First-principles data

Compound & Symmetry & Case & Method & Remark & Result & measured \\
\hline
Ba3Ca & Pm-3m & on the lattice of Ba3Sr & LDA & - & average DOS within approximately ±0.2 eV of the Fermi level 1.973 states/eV per atom; average v$_F$ 2.204 10⁵ m/s & - \\
potassium gold phosphide KAu$_2$P$_2$ & I4/mmm, tetragonal & at the lattice parameters of KRh$_2$P$_2$ & BEEF-vdW & - & average DOS within approximately ±0.2 eV of the Fermi level 0.602 states/eV per atom & - \\
Y-Pb compound YPb & Cmcm, orthorhombic & - & optB88-vdW+SOC & - & average DOS within approximately ±0.2 eV of the Fermi level 0.619 states/eV per atom & - \\
tantalum zinc aluminum nitride Ta$_4$ZnAlN$_2$ & P$\bar{6}$m2, hexagonal & at the lattice parameters of V$_4$ZnAlN$_2$ & r2SCAN+D3(BJ)-ATM+SOC & - & average DOS within approximately ±0.2 eV of the Fermi level 0.375 states/eV per atom & - \\
IrPt$_5$Ge$_2$Si & Amm2, orthorhombic & - & HSE06 & - & average DOS within approximately ±0.2 eV of the Fermi level 0.209 states/eV per atom & - \\
BaIrF6 & R-3m & - & r2SCAN & - & average DOS within approximately ±0.2 eV of the Fermi level 0.695 states/eV per atom; spin polarisation near the Fermi level -99.97 %; maximum local spin moment 0.573 μ_B & - \\
AsTe & I4/mmm, tetragonal & - & PBEsol+SOC & - & average DOS within approximately ±0.2 eV of the Fermi level 0.362 states/eV per atom; average v$_F$ 11.29 10⁵ m/s & - \\
niobium monotelluride & P$\bar{6}$m2, hexagonal & - & r2SCAN & - & average DOS within approximately ±0.2 eV of the Fermi level 0.670 states/eV per atom; average v$_F$ 4.478 10⁵ m/s & - \\
Pb$_3$SnCGe$_3$ & P3m1, trigonal & - & SCAN & - & average DOS within approximately ±0.2 eV of the Fermi level 0.254 states/eV per atom & - \\
TaCu & Pmmn & - & r2SCAN & - & average DOS within approximately ±0.2 eV of the Fermi level 0.425 states/eV per atom; average v$_F$ 4.677 10⁵ m/s; polarization-averaged intraband plasma energy 4.394 eV; direction-averaged ρλ 13.73 10⁻¹⁶ Ω m² & - \\
Ba2IrZnO6 & Fm-3m & +1% biaxial strain in the (001) plane & vdW-DF-cx & not the ground state & average DOS within approximately ±0.2 eV of the Fermi level 0.424 states/eV per atom; spin polarisation near the Fermi level 29.20 %; maximum local spin moment 1.224 μ_B & - \\
barium copper gallium germanide BaCuGaGe$_2$ & I$\bar{4}$m2, tetragonal & at the lattice parameters of BaAgGaGe$_2$ & AM05 & - & average DOS within approximately ±0.2 eV of the Fermi level 0.337 states/eV per atom & - \\
W-Pt compound WPt$_5$ & P$\bar{6}$2m, hexagonal & pressure: 4.5 GPa & HSE12s & - & average DOS within approximately ±0.2 eV of the Fermi level 0.804 states/eV per atom & - \\
Ir-Ni compound Ir$_3$Ni & P$\bar{6}$m2, hexagonal & - & TM & - & average DOS within approximately ±0.2 eV of the Fermi level 1.384 states/eV per atom; average v$_F$ 3.389 10⁵ m/s & - \\
BaNi3Zn2 & P6/mmm & - & AM05 & - & average DOS within approximately ±0.2 eV of the Fermi level 0.437 states/eV per atom & - \\
Sr2PtAu3 & R-3m & - & BLYP & - & average DOS within approximately ±0.2 eV of the Fermi level 0.510 states/eV per atom & - \\
Au2GeSTe2 & P3m1 & - & r2SCAN+SOC & - & average DOS within approximately ±0.2 eV of the Fermi level 0.459 states/eV per atom & - \\
Nb-W-Mo compound NbW$_4$Mo & C2/m, monoclinic & uniaxial strain ε = +1.5% along [010] & r2SCAN & - & average DOS within approximately ±0.2 eV of the Fermi level 0.375 states/eV per atom; E(ε) − E(0) 3.734 meV/atom; σ (uniaxial, tension positive) 4.891 GPa & - \\
Ti2NbIr & Ama2 & - & AM05 & - & average DOS within approximately ±0.2 eV of the Fermi level 1.039 states/eV per atom & - \\
ordered Hf$_{0.5}$Ti$_{0.5}$SeTe & P3m1, trigonal & -2% equibiaxial strain in (0001) & optB88-vdW & - & average DOS within approximately ±0.2 eV of the Fermi level 0.324 states/eV per atom; E(ε) − E(0) 7.872 meV/atom; average in-plane stress (tensile positive) -2.245 GPa & - \\
NbRuMo4 & Cmmm & - & BEEF-vdW & - & average DOS within approximately ±0.2 eV of the Fermi level 0.930 states/eV per atom & - \\
Ti3Ir2PtAl3 & P-62m & - & r2SCAN & - & average DOS within approximately ±0.2 eV of the Fermi level 0.260 states/eV per atom & - \\
Mg-Ni compound MgNi$_5$ & Cmmm, orthorhombic & - & PBEsol & - & average DOS within approximately ±0.2 eV of the Fermi level 1.279 states/eV per atom; spin polarisation near the Fermi level -63.32 %; G$_{VRH}$ 83.93 GPa; modulus of elasticity (Hill average) 216.7 GPa; maximum local spin moment 0.454 μ_B; Poisson's ratio (Voigt–Reuss–Hill average) 0.291 & - \\
Co$_2$LaSiAs & I4mm, tetragonal & - & r2SCAN & - & average DOS within approximately ±0.2 eV of the Fermi level 0.505 states/eV per atom; spin polarisation near the Fermi level -4.79 %; maximum local spin moment 0.925 μ_B & - \\
Zr-Rh-Pd-Au compound ZrRhPdAu & Pmmm, orthorhombic & uniaxial strain ε = +1.6% along [010] & HSE06 & - & average DOS within approximately ±0.2 eV of the Fermi level 0.138 states/eV per atom; E(ε) − E(0) 2.573 meV/atom; σ (uniaxial, tension positive) 3.125 GPa & - \\
trimanganese silicide & Pm$\bar{3}$m, cubic & - & r2SCAN & - & average DOS within approximately ±0.2 eV of the Fermi level 0.811 states/eV per atom; average v$_F$ 1.949 10⁵ m/s; spin polarisation near the Fermi level -53.31 %; maximum local spin moment 2.499 μ_B & Mn3Si (Fm-3m): ordered moment 1.72 μB (single crystal, for Mn, single-crystal neutron diffraction) \\
V2CGe & P63/mmc & at 6 GPa & PBEsol & - & average DOS within approximately ±0.2 eV of the Fermi level 0.643 states/eV per atom & - \\
Mg-Pt-Zn-Ga compound MgPt$_2$Zn$_2$Ga$_2$ & R$\bar{3}$m, rhombohedral & - & LDA & - & average DOS within approximately ±0.2 eV of the Fermi level 0.241 states/eV per atom & - \\
SnTiS$_2$Se$_2$ & Pm, monoclinic & - & optB88-vdW & - & average DOS within approximately ±0.2 eV of the Fermi level 0.251 states/eV per atom & - \\
2H-TaSe2 & P63/mmc & -0.8% uniaxial strain along [1-100] & LDA & - & average DOS within approximately ±0.2 eV of the Fermi level 0.835 states/eV per atom & - \\
ordered TiP$_{0.25}$Sb$_{0.75}$ & Cmmm, orthorhombic & - & LDA+U & - & average DOS within approximately ±0.2 eV of the Fermi level 0.593 states/eV per atom & - \\
Hf-Ni compound Hf$_5$Ni & P4/mmm, tetragonal & at the lattice parameters of Hf$_5$Pd & optB88-vdW & - & average DOS within approximately ±0.2 eV of the Fermi level 1.085 states/eV per atom & - \\